Calculated properties

Task: estimate the DFT (PBEsol) result for the (100) face of niobium diarsenide (NbAs₂) (C2/m, monoclinic) (16.3-Å-thick slab).
Answer: calculated band gap 0.00 eV
Measurements on bulk NbAs2 (C2/m) find a band gap of 0 eV (a metal, no gap).

Q: What does HSEsol give for ScSbSeTe₂ (R3m, rhombohedral)?
A: The calculated band gap is 0.80 eV.

Task: estimate the DFT-LDA result for PtAgCu₂ (110) (Pmm2, orthorhombic) (4.4-Å-thick slab).
Answer: calculated band gap 0.00 eV

Task: estimate the HSE06 hybrid DFT result for a sheet of HfTeSe.
Answer: calculated band gap 0.18 eV